We ran PBEsol on the indium scandium aluminum nitride InScAlN3 in P3m1 (at the lattice parameters of InGaAlN3) and found that its average electron effective mass is 0.29 mₑ.
When ordered AlTe0.5Se0.25S0.25 in Pm is calculated with PBE, the a-axis lattice constant is 6.158 Å, the cell parameter along the b axis is 3.977 Å, the unit-cell parameter c is 9.523 Å, the ρ_calc is 3.377 g/cc, the ⟨dNN⟩ is 2.501 Å and the ∠(a, c) of the conventional cell is 90.95 °.
When ordered Cd0.5Hg0.5S in F-43m is calculated with AM05, the V/N is 25.0 Å3/atom.
When SnSi2O6 in C2/c (under biaxial strain of +1% in the (100) plane, other dimensions fixed) is calculated with HSE06@PBE, the theoretical bandgap is 5.04 eV.
We ran PET-OMat-S (machine-learned potential) on CrTiNbN3 in P3m1 (-2% biaxial strain in the (0001) plane) and found that its elastic strain energy is 8.084 meV/atom and its avg. in-plane stress (+ = tension) is -6.534 GPa.
When SrSnS3 in Amm2 (at 3 GPa) is calculated with PBE, the a-axis lattice constant is 5.205 Å, the cell parameter along the b axis is 7.443 Å, the unit-cell parameter c is 6.257 Å, the ρ_calc is 4.145 g/cc, the ⟨dNN⟩ is 2.640 Å and the d_min(Sn–first shell) is 2.517 Å.
When InAu7O4 in C2/m is calculated with PBE, the V/N is 19.5 Å3/atom.
When ordered Cs0.5Rb0.5Cl in P4/mmm is calculated with AM05 (remark: doubtful), the hole effective mass (harmonic mean over directions) is 1.863 mₑ.
When disilicon dinitride oxide in Cmc2_1 (biaxially strained by -1% in the (100) plane) is calculated with PBEsol, the V/N is 11.8 Å3/atom. In experiments on unstrained Si2N2O (Cmc21), the volume is 11.76 Å³/atom (diffraction).
When ordered Ba0.5Ca0.5Pd2Sb2 in I4/mmm is calculated with LDA, the density of electronic states g(E) within roughly 0.2 eV on either side of the Fermi level is 0.387 states/eV per atom.
When GePb3C4 in R3m is calculated with PET-MAD-S 1.6 (machine-learned potential), the formation energy is 1.30 eV/atom.
We ran PET-OMat-S (machine-learned potential) on rhombohedral bismuth (biaxially strained by -1% in the (0001) plane) and found that its elastic strain energy is 1.407 meV/atom and its avg. in-plane stress (+ = tension) is -0.613 GPa.